Simulation summary

We ran r²SCAN+rVV10, harmonic on cubic ordered GaSb0.25As0.75 (P-43m) and found that its r2SCAN minimum phonon frequency ω_min over cell-doubling modes (< 0 if imaginary) is 53 1/cm, its r2SCAN maximum zone-center phonon frequency without the nonanalytic correction is 256 1/cm, its lowest Γ-point optical phonon frequency (r2SCAN, negative if imaginary) is 71 1/cm, its r2SCAN phonon frequency averaged over all modes is 172 1/cm, its vibrational zero-point energy at the r²SCAN level is 32.1 meV atom⁻¹ and its edge wavenumber ratio ν_high/ν_low for the first gap in the r2SCAN lattice vibration spectrum (1 in the absence of a gap) is 1.
When monoclinic LaAu9Zn3 (C2/m) is calculated with r2SCAN, the enthalpy of formation is -0.37 eV per atom.
When triclinic MnSn3 (P-1) is calculated with r²SCAN, with independent particles, the film extinction coefficient at 248 nm is 2.83 and the film RI at 248 nm is 1.07.
We ran anisotropic Eliashberg theory in r²SCAN on cubic Nb3Ni2Si (Fd-3m) and found that its r2SCAN superconducting critical temperature from the anisotropic Eliashberg equations with any spin–orbit coupling (SOC) correction applied is 4.0 K.
We ran r²SCANh on monoclinic Al4TiO8 (C2/m) and found that its net spin moment is 0.00 Bohr magnetons per atom.
We ran LDA on rhombohedral Ho4BS3 (R-3m) (remark: 4f moments left out; the magnetic order is undecided) and found that its highest magnetic moment on any atom is 0.11 Bohr magnetons, its saturation magnetic polarisation Js is 0.02 T, its absolute value of the spin polarization at EF is 8 % and its energy advantage of parallel spin alignment over the best alternative arrangement is 1 meV per magnetic atom.
When tetragonal Ti3Bi2 (P4/nmm) is calculated with r2SCAN, the enthalpy of formation is -0.06 eV per atom.
When orthorhombic Ni3RhSi4 (Pmn2_1) is calculated with r2SCAN, the shear modulus μ is 78 GPa and the modulus of elasticity in tension is 206 GPa.
We ran HSE06 on tetragonal CrTiTaO6 (P4_2nm) and found that its theoretical direct gap Eg^dir is 3.62 eV.
When DyO(NO3) (Pcca) is calculated with r²SCANh, of the electrons alone, at long wavelengths, the birefringence is 0.049 and the index of refraction is 1.767.
We ran r²SCAN+U on monoclinic Cu2NiSiO5 (C2/c) and found that its enthalpy of formation is -1.47 eV per atom.
When orthorhombic ZnAl2GeN4 (Pmn2_1) is calculated with r2SCAN, the atomic volume is 10.9 Å³ per atom.
We ran perturbation theory (r²SCAN) on cubic Ag3TaS4 (P-43m) and found that its optical dielectric constant (AMSET input) is 4.4.
We ran r2SCAN on rhombohedral Ti4MoC5 (R-3m) and found that its enthalpy of formation is -0.80 eV per atom.
We ran r2SCAN on orthorhombic Cu4Au3Al (Immm) and found that its atomic volume is 14.1 Å³ per atom.
When Lu3Sb2Se (Immm) is calculated with r2SCAN, the mass per unit volume is 8.99 g/cm^3, the energy relative to competing phases is 1 meV atom⁻¹, the cohesive energy (E_coh) is 4.85 eV per atom and the DOS at EF is 0.26 per eV per atom.
We ran Meep, on r²SCAN+rVV10 on orthorhombic ordered HgTe0.75S0.25 (Pmn2_1) and found that its wire grid polarizer contrast ratio at 248 nm is 22.0 dB and its WGP transmittance at 248 nm is 49 %.
When tetragonal CuZn2GaSe4 (I-4) is calculated with r2SCAN, the mass per unit volume is 5.41 g/cm^3, the energy relative to competing phases is 6 meV atom⁻¹ and the cohesive energy (E_coh) is 3.18 eV per atom.
We ran r2SCAN on the (107) surface of Re3Ni4 (I4/mmm) (no spin) and found that its vacuum work function is 5.26 eV.
When NiZnAl4 (I41/amd) is calculated with r2SCAN, the λ × mean-squared phonon energy from r2SCAN (SOC correction included, if any) is 271 meV² and the logarithmic average phonon frequency ω_log in r2SCAN, including any spin-orbit correction is 24.6 meV.
Measurements on Sr2IrO4 (I41/acd) find an ordered moment of 0.208 μB (for Ir, at 4 K, by neutron diffraction, on a single crystal) and a saturation moment per atom of 0.02 μB (weak ferromagnetic net moment from canted spins). When tetragonal distrontium iridium tetroxide (I4/mmm) is calculated with r2SCAN (remark: the magnetic order is undecided), the highest magnetic moment on any atom is 0.44 Bohr magnetons, the saturation magnetic polarisation Js is 0.11 T, the absolute value of the spin polarization at EF is 67 % and the energy advantage of parallel spin alignment over the best alternative arrangement is 0.0 meV per magnetic atom.
When orthorhombic Mg3WN4 (Pmn2_1) is calculated with r2SCAN, the total (electronic + ionic) dielectric constant is 8.8.
When Cu2MgSnTe4 (I-42m) is calculated with Boltzmann equation in r²SCAN+rVV10, the relative coherence contribution to the lattice thermal conductivity at room temperature (BTE, r2SCAN) is 1.22 %, the lattice thermal conductivity anisotropy ratio κ_max/κ_min at room temperature (BTE, r2SCAN) is 1.26, the minimum over directions of the lattice thermal conductivity κl at room temperature from r2SCAN Boltzmann transport is 5.09 W/m·K, the average phonon linewidth-to-frequency ratio at room temperature from the Boltzmann transport equation with r2SCAN is 1.54 % and the r²SCAN+rVV10 κl,avg at room temperature is 6 W/m·K.
When spinel HgAl2S4 is calculated with r²SCAN+rVV10, the theoretical bandgap energy is 1.77 eV.
When trigonal ordered AgIn0.5Ga0.5O2 (P-3m1) (carriers: electrons) is calculated with full matrix elements in PBEsol, on HSE06's bands, the electron mobility calculated with full electron–phonon matrix elements is 310 cm2/V·s.
We ran r2SCAN on monoclinic Ti6ON5(131) (C2/m) and found that its surface energy is 1.46 J/m^2.
We ran TASK on tetragonal Ag2HgO2 (P4_32_12) and found that its theoretical energy difference ΔEg between the smallest direct and fundamental band gaps in TASK is 0.00 eV.
When KAuSe2 (P4/mbm) is calculated with r²SCAN+rVV10, the shear modulus μ is 14 GPa and the modulus of elasticity in tension is 36 GPa.
When RuO2 (I41/amd) is calculated with r2SCAN, the TD-DFT optical penetration depth δp at λ = 30.4 nm is 12.6 nm, the TD-DFT optical penetration depth δp at λ = 58.4 nm is 8.9 nm, the TDDFT reflectance at 30.4 nm is 1.51 % and the TDDFT reflectance at 58.4 nm is 6.4 %.
Experimentally, Bi2CuO4 (P4/ncc) has a density of 8.64 g/cm³ (kusachiite, X-ray density). We ran r2SCAN on kusachiite (bismuth cuprate) and found that its mass per unit volume is 8.58 g/cm^3, its energy relative to competing phases is -25 meV atom⁻¹ and its cohesive energy (E_coh) is 3.97 eV per atom.
We ran r2SCAN on rhombohedral Zr2B (R-3m) and found that its mass per unit volume is 6.28 g/cm^3, its energy relative to competing phases is 32 meV atom⁻¹, its cohesive energy (E_coh) is 6.34 eV per atom and its DOS at EF is 0.53 per eV per atom.
In the lab, ZnS (F-43m) shows a bulk modulus of 76.5 GPa (sphalerite). We ran r2SCAN on zinc-blende ZnS (F-43m) and found that its compression modulus is 78 GPa.